compound  symmetry  system  lab value  theory  result
Ni6BSi2  P-62m  -  volume = 10.38 Å³/atom (diffraction)  PBE  cell volume per atom 10.3 Å3/atom
CdCl2-type MgCl2  -  (0001) in-plane biaxial strain of +2.4%, no out-of-plane cell relaxation  -  MACE-MPA-0+D3(BJ) (machine-learned potential)  E_strained − E_unstrained 7.570 meV atom⁻¹; average of the two in-plane principal stresses (tension taken as positive) 2.148 GPa
BiSbSeTe2  -  nanosheet  -  PBE  unit-cell edge length a 4.284 angstrom; b 7.422 angstrom; avg. NN distance r_NN 2.972 angstrom; thickness t measured between outermost atomic centres 7.530 angstrom
GaAlO3  R-3c  -  -  RPBE  cell volume per atom 9.7 Å3/atom